{"formula": "Y4ZnGa3", "sg": "Imm2", "xc": "DFT-r2SCAN", "largest atomic moment [μB]": 0.12, "magnetisation [T]": 0.06, "size of the spin polarisation at Fermi level [%]": 34, "lead of parallel spins over the best other order [meV per magnetic atom]": 14}
{"formula": "FeLaO6RuSr", "sg": "Pc, #7", "xc": "DFT-r2SCAN", "largest atomic moment [μB]": 3.74, "magnetisation [T]": 0.00, "lead of parallel spins over the best other order [meV per magnetic atom]": -1}
{"formula": "Na2Ni3O5", "sg": "P-1, #2", "xc": "r2SCAN+U", "remark": "the magnetic order is undecided", "largest atomic moment [μB]": 1.48, "lead of parallel spins over the best other order [meV per magnetic atom]": -1}
{"formula": "La5O12Pt2", "sg": "C2/m, #12", "xc": "DFT-r2SCAN", "remark": "the magnetic order is undecided", "largest atomic moment [μB]": 0.17, "magnetisation [T]": 0.04, "lead of parallel spins over the best other order [meV per magnetic atom]": 0.0}
{"formula": "pyrochlore Lu2O7V2", "expt.": "ordered moment 0.95 μB (powder, for V, 5 K, SQUID saturation moment per V), net moment 0.176 μB/atom (at 5 K, by magnetisation measurements, on a polycrystal)", "xc": "DFT-r2SCAN", "largest atomic moment [μB]": 0.83, "magnetisation [T]": 0.19, "lead of parallel spins over the best other order [meV per magnetic atom]": 9}
{"formula": "CrHo3O6", "sg": "R-3, #148", "xc": "DFT-r2SCAN", "remark": "4f moments left out; the magnetic order is undecided", "largest atomic moment [μB]": 2.49, "magnetisation [T]": 0.00, "lead of parallel spins over the best other order [meV per magnetic atom]": 0.0}
{"formula": "AgMnO4V", "sg": "Pnma, #62", "xc": "r2SCAN+U", "largest atomic moment [μB]": 4.15, "magnetisation [T]": 0.00, "lead of parallel spins over the best other order [meV per magnetic atom]": -5}
{"formula": "FeTa8", "sg": "I4/mmm, #139", "xc": "DFT-r2SCAN", "remark": "the magnetic order is undecided", "largest atomic moment [μB]": 1.81, "magnetisation [T]": 0.00, "size of the spin polarisation at Fermi level [%]": 0.00, "lead of parallel spins over the best other order [meV per magnetic atom]": -2}
{"formula": "Ba2CuTeO6", "sg": "I4/mmm", "xc": "r2SCAN+U", "largest atomic moment [μB]": 0.72, "magnetisation [T]": 0.00, "lead of parallel spins over the best other order [meV per magnetic atom]": -22}
{"formula": "AgCrS2Se2Sn", "sg": "Imm2, #44", "xc": "DFT-r2SCAN", "largest atomic moment [μB]": 2.81, "magnetisation [T]": 0.00, "lead of parallel spins over the best other order [meV per magnetic atom]": -15}
{"formula": "CInNbV", "sg": "P63mc, #186", "xc": "DFT-r2SCAN", "largest atomic moment [μB]": 0.41, "magnetisation [T]": 0.00, "size of the spin polarisation at Fermi level [%]": 0.00, "lead of parallel spins over the best other order [meV per magnetic atom]": -5}
{"formula": "La5NiPb3", "sg": "P63/mcm, #193", "xc": "DFT-r2SCAN", "remark": "the magnetic order is undecided", "largest atomic moment [μB]": 0.06, "magnetisation [T]": 0.03, "size of the spin polarisation at Fermi level [%]": 42, "lead of parallel spins over the best other order [meV per magnetic atom]": 3}
{"formula": "Co15Ti2Y2", "sg": "R-3m, #166", "xc": "DFT-r2SCAN", "largest atomic moment [μB]": 1.84, "magnetisation [T]": 1.00, "size of the spin polarisation at Fermi level [%]": 40}
{"formula": "Cd3MnTe4", "sg": "Pmm2, #25", "xc": "r2SCAN+rVV10", "largest atomic moment [μB]": 4.36, "magnetisation [T]": 0.00, "lead of parallel spins over the best other order [meV per magnetic atom]": -29}
{"formula": "Ti6CSe2", "sg": "P-62m", "xc": "DFT-r2SCAN", "largest atomic moment [μB]": 0.32, "magnetisation [T]": 0.17, "size of the spin polarisation at Fermi level [%]": 43, "lead of parallel spins over the best other order [meV per magnetic atom]": 7}
{"formula": "KBa2O", "sg": "Cmme", "xc": "r2SCAN+rVV10", "largest atomic moment [μB]": 0.07, "magnetisation [T]": 0.00, "size of the spin polarisation at Fermi level [%]": 0.00}
{"formula": "Cu3TiO4", "sg": "P2/m", "xc": "r2SCAN+U", "largest atomic moment [μB]": 0.69, "magnetisation [T]": 0.00, "lead of parallel spins over the best other order [meV per magnetic atom]": -2}
{"formula": "MgCrTi(PO4)3", "sg": "R3c", "xc": "r2SCAN+U", "remark": "the magnetic order is undecided", "largest atomic moment [μB]": 2.38, "magnetisation [T]": 0.16, "lead of parallel spins over the best other order [meV per magnetic atom]": 0.0}
{"formula": "ordered Ba0.5Sr0.5CuO2", "sg": "P4/mmm, #123", "xc": "r2SCAN+U", "largest atomic moment [μB]": 0.53, "magnetisation [T]": 0.00, "lead of parallel spins over the best other order [meV per magnetic atom]": -115}